First-principles data

Q: What does r2SCAN give for ordered Mg0.75Cd0.25S (space group #215) (ε = -2.25% along [001], all other strain components zero)?
A: The energy relative to the unstrained cell is 2.997 meV/atom and the uniaxial stress, positive in tension is -1.718 GPa.

Q: What does SCAN give for θ-MnN (space group I4/mmm) (+2.4% biaxial strain in the (001) plane, other dimensions held)?
A: The density of states within about 0.4 eV of the Fermi level is 0.296 states/eV per atom and the largest spin moment on one atom is 3.686 μB.
Experimentally, unstrained MnN (θ, tetragonally distorted rocksalt, I4/mmm) has an ordered moment of 3.3 μB (for Mn, 298 K, neutron powder diffraction).

Task: estimate the LDA result for VO2 (vanadium(IV) oxide) (space group #186).
Answer: density of states within about 0.2 eV of the Fermi level 0.693 states/eV per atom, spin polarisation near the Fermi level 96.72 % and largest spin moment on one atom 0.945 μB

Task: estimate the LDA result for CrB-type YSi (space group Cmcm).
Answer: volume 20.6 Å³ per atom

Task: estimate the HSE06 result for GaMn2B6 (space group #166) (fixed Al2GaB6 cell).
Answer: density of states within about 0.2 eV of the Fermi level 0.171 states/eV per atom, spin polarisation near the Fermi level 10.25 % and largest spin moment on one atom 3.999 μB

Task: estimate the HSE06 result for AgLuSSe (space group #166) ((11-20) plane strained biaxially by +3%).
Answer: calculated smallest direct gap 2.187 eV

Q: What does r2SCAN+D3(BJ) give for Pt2Ta2HfS10 (space group #12) ((100) plane strained biaxially by +1.5%)?
A: The lattice constant a is 12.93 Å, the lattice constant b is 3.532 Å, the lattice constant c is 13.46 Å, the density is 6.765 g/cm³, the mean distance to the nearest neighbour is 2.417 Å and the shortest distance from Pt to its first shell of neighbours is 2.380 Å.

Q: What does PBEsol give for Al2Pt3Mo (space group #123)?
A: The formation energy is -0.72 eV per atom.

Q: What does PBEsol give for LaRhSn3 (space group I4mm)?
A: The bulk modulus is 85 GPa.

Q: What does rVV10 give for Mo3SSe4Te (space group #8) (remark: without LO-TO splitting)?
A: The highest zone-center phonon frequency is 372 cm⁻¹.

Q: What does WC give for InGaSSe (space group #160)?
A: The calculated band gap is 0.00 eV.

Q: What does r2SCAN give for TaPSe (space group #71)?
A: The density of states within about 0.2 eV of the Fermi level is 0.319 states/eV per atom, the shear modulus (Hill average) is 82.38 GPa, the Young's modulus (Hill average) is 204.3 GPa, the Poisson's ratio (Hill average) is 0.240, the longitudinal speed of sound in a polycrystal is 5.119 km/s and the transverse speed of sound in a polycrystal is 2.995 km/s.

Q: What does PET-OMAD-S (machine-learned potential) give for BeMg3S2Se2 (space group R3m)?
A: The elastic constant C44 is 13.15 GPa, the Poisson's ratio (Hill average) is 0.349, the longitudinal speed of sound in a polycrystal is 5.319 km/s, the transverse speed of sound in a polycrystal is 2.563 km/s and the elastic Debye temperature is 306.3 K.

Task: estimate the RPA@r2SCAN result for PbHf3 (space group #221).
Answer: formation energy -0.04 eV per atom

Task: estimate the rigid-ion Morse (force field) result for Sc2Ca2O5 (space group #12).
Answer: volume 12.9 Å³ per atom

Task: estimate the PET-OMat-S+D3(BJ) (machine-learned potential) result for CdO (space group R3m) (+2% uniaxial strain along [0001]).
Answer: lowest optical phonon at the zone centre (negative if imaginary) 48.87 cm⁻¹

Task: estimate the r2SCAN result for ZnMg2Se2Te (space group #119) (fixed Cd2ZnSe2Te cell).
Answer: lowest optical phonon at the zone centre (negative if imaginary) 57.22 cm⁻¹

Task: estimate the PET-OMat-S (machine-learned potential) result for CdZn3Se3Te (space group P3m1).
Answer: formation energy -0.58 eV per atom

Q: What does PET-OMat-S (machine-learned potential) give for La2Au (space group R-3m)?
A: The bulk modulus is 33 GPa.

Q: What does r2SCAN give for ε-Ti2N (space group P42/mnm) (-0.75% uniaxial strain along [110])?
A: The volume is 12.2 Å³ per atom.
In the lab, unstrained Ti2N (P42/mnm) shows a volume of 12.37 Å³/atom (diffraction).

Task: estimate the MS-B86bl result for ZnCoPtZr (space group #119).
Answer: net magnetic moment 0.26 μB per atom

Task: estimate the r2SCAN result for Ti2Hf2O (space group #123).
Answer: volume 16.1 Å³ per atom

Q: What does PBEsol+DMFT give for SnCo2Mn (space group #123)?
A: The largest lasting moment of a d shell in the paramagnet is 3.596 μB and the largest instantaneous moment of a d shell is 3.736 μB.

Q: What does PBEsol give for SnK2Se3 (space group #2) ((001) plane strained biaxially by -1.5%, remaining dimensions unchanged)?
A: The lowest optical phonon at the zone centre (negative if imaginary) is 34.92 cm⁻¹, the mean electronic relative permittivity is 4.990 and the long-wavelength refractive index (mean over directions) is 2.234.